Simulation summary

ordered Sn0.5Ge0.5Se2, 2D sheet; SCAN; mean electron mass: 0.37 m_e
(110) Ru2Pt surface (#12), 5.2 Å film; PBEsol; calculated band gap: 0.00 eV
Ge3C (#10), neutral carbon monovacancy, 32-atom cell; PBE; density of states within about 0.4 eV of the Fermi level: 0.247 states/eV per atom
cubic sodium selenoantimonate; PET-OMat-S (machine-learned potential); volume: 27.0 Å³/atom; vs lab value: volume 26.38 Å³/atom (diffraction)
CaCrF4 (#140); PBEsol; largest spin moment on one atom: 3.425 μB
(11-20) hcp silver surface (#194), 7.3 Å film; rev-vdW-DF2 (remark: doubtful); density of states within about 0.2 eV of the Fermi level: 0.252 states/eV per atom
(0001) Mn3Pt surface (#194), 6.0 Å film; PBEsol (remark: doubtful); work function: 5.33 eV
(010) CoNiSi2 surface (#26), 11.6 Å film; PBEsol; work function: 4.19 eV